First-principles data

Crystal & Space group & Case & Functional & Volume [Å³/atom] & experiment \\
\hline
monoclinic Sc2AlGaN4 & No. 12 & - & HISS & 9.9 & - \\
Al2BP2As & P3m1 & -0.5% biaxial strain in the (10-10) plane & PET-MAD-S 1.6+D3(BJ) (machine-learned potential) & 18.0 & - \\
In2NSb & R3m & - & r2SCAN+SOC & 24.1 & - \\
rhombohedral titanium(IV) telluride & No. 166 & - & r2SCAN+D3(BJ) & 28.0 & TiTe2 (P-3m1): volume = 26.76 Å³/atom (diffraction) \\
hexagonal W4GaC2As & No. 187 & - & optB88-vdW & 13.7 & - \\
cubic Ba2LuPO6 & No. 225 & +1.6% biaxial strain in the (001) plane & HISS+SOC & 12.7 & - \\
Hg3SeTe2 & I-4m2 & -2.25% uniaxial strain along [100] & Stillinger-Weber (force field) & 31.5 & - \\
Sn2As2Te5 & P-3m1 & -2% biaxial strain in the (0001) plane & r2SCAN+rVV10 & 29.2 & - \\
trigonal CdHg5Se3Te3 & No. 156 & - & SG4 & 31.7 & - \\
cubic Co2GaGe & No. 225 & - & MACE-MPA-0 (machine-learned potential) & 11.9 & - \\
SrRh2As2 & I4/mmm & +1.2% uniaxial strain along [001] & r2SCAN & 20.0 & - \\
cubic krypton & No. 223 & at 3 GPa & HSE06+D3 & 36.5 & - \\
tetragonal InAl2NAs2 & No. 119 & +3% biaxial strain in the (001) plane & SCAN+rVV10 & 19.3 & - \\
Al2NP & R3m & -3.6% biaxial strain in the (0001) plane & r2SCAN+D3(BJ) & 14.0 & - \\
tetragonal bismuth oxyselenide & No. 139 & - & r2SCAN & 18.6 & volume = 18.49 Å³/atom (diffraction) \\
triclinic W4Nb & No. 2 & - & BEEF-vdW & 16.5 & - \\